Calculated properties

compound	space group	case	functional	result	observed
IrZnF6	R-3	-	the RPA on formation and cohesion (on r²SCAN's orbitals)	cohesive energy by the RPA 3.41 eV per atom; formation energy by the RPA -1.83 eV per atom	-
delafossite copper aluminum dioxide	R-3m	-	HSE06	calculated band gap 3.49 eV	-
double perovskite Ba2ScNbO6	Fm-3m	-	G0W0 with the Bethe-Salpeter equation (from r²SCAN)	calculated optical gap by G0W0 and the Bethe-Salpeter equation 4.07 eV; energy of the lowest direct exciton by G0W0 and the Bethe-Salpeter equation 4.07 eV; calculated binding energy of the exciton that the optical gap counts 0.57 eV	-
AuSrBaN	Cmcm	-	HSE06	calculated least direct gap 0.13 eV; calculated band gap with spin-orbit coupling 0.18 eV	-
Pt5Rh	P4/mmm	-	r²SCAN	volume 15.1 Å³ per atom	-
silver bismuth sulphide	R-3m	-	r²SCAN	calculated band gap 0.79 eV	AgBiS2 (alloy, Fm-3m): band gap 0.79 eV (photothermal deflection spectroscopy)
SnAlAgTe4	I-4	-	r²SCAN+rVV10	volume 33.1 Å³ per atom	-
manganese tungsten oxide	P2/c	-	r²SCAN+U	volume 11.6 Å³ per atom	volume 11.53 Å³/atom (diffraction)
Ti2TcFe	Fm-3m	-	PBEsol+DMFT at 600 K with a fixed double counting	magnetic ions' share of the states at the poorer edge of the gap by DMFT, taken as 0 if there is no gap or a wide band sets it 0.00 %	-
GaNi2As	P2_1/c	(1 0 0) surface plane, spin polarisation off	r²SCAN	surface energy 1.30 J/m²	-
chalcopyrite magnesium silicon diphosphide	-	carriers: electrons	HSE06	electron mass in HSE06, in the lightest direction 0.34 mₑ; electron mass in HSE06, in the heaviest direction 0.40 mₑ; assured density-of-states mass of the electrons in HSE06 0.35 mₑ; complexity factor of the electrons in HSE06 1; assured complexity factor of the electrons in HSE06 1; least vertical distance from the electrons' band to the next, near its edge, in HSE06 1.2 eV	-
MoYC2	Pnma	-	r²SCAN	calculated band gap 0.00 eV	-